{"formula": "alpha-titanium sesquioxide", "case": "+3% biaxial strain in the (0001) plane", "xc": "PW91", "remark": "doubtful", "mean density of states in a window of roughly ±0.2 eV centred on E_F [states/eV per atom]": 0.309}
{"formula": "Mo4S4SeTe3", "sg": "P3m1", "case": "+1.5% shear strain between [11-20] and [1-100]", "xc": "r2SCAN+rVV10", "remark": "doubtful: so small a gap may close between the k-points", "calculated E_gap [eV]": 0.04}
{"formula": "LaLuO3 (lanthanum lutetium oxide)", "sg": "P3m1", "experiment": "LaLuO3 (Pnma): optical gap 5.6 eV (at an unstated temperature, on a single crystal)", "xc": "PW91", "calculated direct gap E_g,dir [eV]": 4.348}
{"formula": "CuO (copper(II) oxide)", "sg": "P42/mmc", "experiment": "CuO (tenorite, C2/c): density 6.4 g/cm³", "xc": "DFT-PBE", "cell length a [Å]": 2.958, "c-axis lattice parameter [Å]": 5.179, "volumetric mass density [g/cm^3]": 5.830, "mean nearest-neighbour (NN) spacing [Å]": 1.966, "shortest Cu–X distance (X in the first shell) [Å]": 1.966, "first-shell Cu bond distance (max.) [Å]": 1.966}